NiAs-type ScTe; PBEsol; lattice constant a: 4.035 Å; lattice constant c: 6.934 Å; density: 5.860 g/cm³; mean distance to the nearest neighbour: 2.904 Å [experiment: a = 4.12, c = 6.748 Å (NiAs type, 298 K), density 5.65 g/cm³ (hexagonal, 298 K)]
KTlO (C2/m), +0.8% uniaxial strain along [100]; vdW-DF; hole mass (harmonic mean over directions): 2.003 m_e; energy relative to the unstrained cell: 0.130 meV/atom; uniaxial stress, positive in tension: 0.198 GPa
monoclinic C<sub>4</sub>H<sub>8</sub>N<sub>2</sub>O<sub>4</sub> (C2/m, #12), pressurized to 4 GPa; HSE06+D3; volume: 8.1 Å³ per atom [experiment: C4H8N2O4 (C2/m) at ambient pressure: volume 9.35 Å³/atom (diffraction)]
triclinic C<sub>18</sub>H<sub>8</sub>B<sub>2</sub>N<sub>4</sub>O<sub>4</sub> (P-1, #2); r2SCAN+D3(BJ); calculated band gap: 0.52 eV
monoclinic Ba<sub>4</sub>RhP (C2/m, #12), biaxially strained by +0.8% in the (001) plane; PBEsol; density of states within about 0.2 eV of the Fermi level: 0.748 states/eV per atom; energy relative to the unstrained cell: 0.254 meV/atom; mean in-plane stress, positive in tension: 0.168 GPa
rhombohedral CdS (R3m, #160); Stillinger-Weber (force field); elastic constant C44: 39.02 GPa; Poisson's ratio (Hill average): 0.222; longitudinal speed of sound in a polycrystal: 4.915 km/s; transverse speed of sound in a polycrystal: 2.938 km/s; elastic Debye temperature: 331.8 K [experiment: CdS (P63mc): Debye temperature 219 K; CdS (hexagonal, P63mc): Poisson's ratio 0.38 (polycrystal, 293 K); CdS (hexagonal, point group 6mm, P63mc): longitudinal speed of sound 4500 m/s (single crystal, extensional mode), transverse speed of sound 1800 m/s, or 1.8 km/s (single crystal, shear mode)]
monoclinic YbIn<sub>2</sub>O<sub>4</sub> (C2/m, #12); r²SCAN; shortest distance from O to its first shell of neighbours: 1.987 Å; longest distance from O to its first shell of neighbours: 2.302 Å
cubic Ni<sub>8</sub>N (Fm-3m, #225), +1.5% uniaxial deformation along [001]; MACE-MPA-0 (machine-learned potential); energy relative to the unstrained cell: 1.223 meV/atom; uniaxial stress, positive in tension: 2.554 GPa
BaMg5Ni2 (Immm); r²SCAN; volume: 22.5 Å³ per atom
TaNbIr6 (P-6m2), +1.5% biaxial strain in the (0001) plane; r²SCAN; lattice constant a: 5.633 Å; lattice constant c: 4.426 Å; density: 19.49 g/cm³; mean distance to the nearest neighbour: 2.739 Å; shortest distance from Ir to its first shell of neighbours: 2.732 Å; longest distance from Ir to its first shell of neighbours: 2.862 Å
tetragonal FeCo<sub>4</sub>AgGa<sub>2</sub> (P4/mmm, #123); MACE-MPA-0 (machine-learned potential) (remark: without LO-TO splitting); highest zone-center phonon frequency: 253 cm⁻¹
rhombohedral Ca<sub>2</sub>NiPdO<sub>6</sub> (R-3, #148), R-3-type order, 100% pairs of dissimilar atoms; PET-MAD-S 1.6 (machine-learned potential); shear modulus (Hill average): 52.01 GPa; Young's modulus (Hill average): 139.4 GPa; highest zone-centre vibration of the computed cell: 663.1 cm⁻¹; energy relative to the R3 order: 1.992 meV/atom; Poisson's ratio (Hill average): 0.340; longitudinal speed of sound in a polycrystal: 6.723 km/s